First-principles data

monoclinic bismuth selenite (Bi₂(SeO₃)₃) (P2₁/c, #14) | r2SCAN | V/N 15.6 Å^3/atom [lab value: volume 15.25 Å³/atom (293 K, diffraction)]
trigonal Bi₂Pb₅Te₈ (P3̄m1, #164) | HSE06 | V/N 35.1 Å^3/atom
orthorhombic RhNi₃Sc₄ (Pmmm, #47) | r2SCAN | V/N 15.9 Å^3/atom
Zr2Fe2Co15 (R-3m) | r2SCAN | V/N 12.2 Å^3/atom
tetragonal CrHg₁₁Mg₄Se₁₆ (I4̄2m, #121) | r²SCAN+rVV10 | V/N 27.8 Å^3/atom
HfAl4C4 (P-3m1) | r2SCAN | V/N 11.6 Å^3/atom
LiScO2 (I41/amd) | r2SCAN | V/N 10.1 Å^3/atom
orthorhombic Al₂CrTi₃ (Cmmm, #65) | r2SCAN | V/N 15.2 Å^3/atom
monoclinic In₃BiS₆ (P2₁/m, #11) | r²SCAN+rVV10 | V/N 23.1 Å^3/atom
monoclinic IrSnSe (P2₁/c, #14) | r²SCAN+rVV10 | V/N 20.3 Å^3/atom
tetragonal SnTi₃Zr₄Pb₈O₂₄ (I4mm, #107) | r²SCANh | V/N 13.6 Å^3/atom
monoclinic Al₂BeSiN₄ (Pc, #7) | HSE06+D3 | V/N 9.1 Å^3/atom